Simulation summary

At the r2SCAN+rVV10 level, LiBiO2 (P4mm) shows a ΔH_f of -1.55 eV/atom. According to PBE, cubic cesium sodium bismuth chloride has a cell volume per atom of 33.8 Å3/atom. As measured, it has a volume of 31.87 Å³/atom (298 K, diffraction). According to HSE06, alpha-bismuth triborate has a calculated smallest valence-to-conduction band separation at the same k-point of 5.14 eV. According to r2SCAN, lead hydroxyiodide (Pb(OH)I) (Pnma) has a calculated smallest valence-to-conduction band separation at the same k-point of 3.32 eV. At the r2SCAN level, Mn2FeGeO7(OH) (Pm) shows an E_compound − E_competing phases of 25 meV per atom. According to r2SCAN, ScZrAsTe (R3m) has a ΔH_f of -1.37 eV/atom. At the r2SCAN+rVV10, harmonic level, PbGeO3 (R-3) shows a frequency of the lowest-lying optic mode at the Brillouin-zone centre (r²SCAN, imaginary taken as negative) of 89 cm⁻¹, a highest zone-centre mode frequency from r²SCAN, neglecting LO–TO splitting of 725 cm⁻¹, a lowest r2SCAN vibrational frequency among modes that double the unit cell (negative for an imaginary mode) of 26 cm⁻¹, a largest-magnitude imaginary frequency in the r2SCAN phonon spectrum (shown as negative, 0 if none) of 0 cm⁻¹, a maximum phonon energy ħω_max (r²SCAN) of 730 cm⁻¹ and a mean vibrational frequency from the r²SCAN functional of 361 cm⁻¹. At the r2SCAN level, Mo3Se4 (R-3) shows a ΔH_f of -0.60 eV/atom. At the r2SCAN+rVV10 level, K3NaW2Tc2O12 (I-4m2) shows a ΔH_f of -2.19 eV/atom. At the PBE level, LiFePt2 (P4/mmm) shows a ΔH_f of -0.41 eV/atom. At the r2SCAN level, CuPdF6 (C2) shows a cell volume per atom of 11.4 Å3/atom. At the r2SCAN level, FeCr(BO3)2 (R-3) shows a net spin moment of 0.20 μ_B/atom.